At the r2SCAN+D3(BJ) level, SnZnO2 (Cm) shows a calculated bandgap energy of 1.66 eV. Measurements on Ga0.8Al0.2N (alloy, wurtzite, P63mc) find a band gap of 3.88 eV (film, 295 K, optical transmission). According to GGA-PBE, ordered Ga0.8Al0.2N (R3m) has a calculated bandgap energy of 1.87 eV. According to HSE06@PBE, SnGeSe2 (Pmn21) has a calculated bandgap energy of 0.91 eV. At the PET-OMAD-S (machine-learned potential) level, ordered Ta0.5Nb0.5WMo (Amm2) (-2% uniaxial strain along [010]) shows a strain energy Es of 4.510 meV per atom and a uniaxial stress σ (positive in tension) of -4.429 GPa.